formula  symmetry  observed  theory  volume per atom [Å³/atom]
In2BaCs2I6  C2/m, monoclinic  -  r2SCAN+rVV10  51.6
ZrCu2TeSeS  C2/m, monoclinic  -  r2SCAN  23.2
V6FeAl  Pm-3  -  r2SCAN  13.1
CaLaGa  Cmcm  -  r2SCAN  33.0
Au2PtSr8  C2/m, monoclinic  -  r2SCAN  42.0
Ag3OF  C2/m, monoclinic  -  r2SCAN  14.9
AlCuHf  Imma, orthorhombic  -  r2SCAN  15.8
RuCoRbCl6  C2, monoclinic  -  r2SCAN+U+rVV10  27.2
Pd3Sr2P3  Immm, orthorhombic  Pd3Sr2P3 (Pmmm): volume = 18.92 Å³/atom (diffraction)  r2SCAN  19.1
VAuCs2S4  Fddd, orthorhombic  -  r2SCAN+rVV10  29.3
RbAlSe2O8  P-3, trigonal  -  r2SCAN  14.9
ZnAuAgSc  F-43m, cubic  -  r2SCAN  17.3
La5SrN6  C2/m, monoclinic  -  r2SCAN  18.5
PdK3H3  P42/mnm, tetragonal  volume = 21.54 Å³/atom (diffraction)  r2SCAN  21.1
Al3Ga2La  C2/m, monoclinic  -  r2SCAN  20.1
V2O3(OH)2  C2/m  -  r2SCAN+U+rVV10  9.5
Li5HF4  R-3m  -  r2SCAN  8.0
SnMn2MoN  P4/mmm, tetragonal  -  r2SCAN  13.7
Pd12Zr3Mg  P4/mmm, tetragonal  -  r2SCAN  15.8
Cu5Au4Ga  P-1  -  r2SCAN  14.3
C7H6NNaO3S2  P212121, orthorhombic  -  r2SCAN+rVV10  11.2
LaLi2SbSe4  Imma, orthorhombic  -  r2SCAN+rVV10  24.4
In9Ni4Tb11  Cmmm, orthorhombic  -  r2SCAN  23.6
NpAuSrTe3  Cmcm, orthorhombic  -  r2SCAN+rVV10  31.1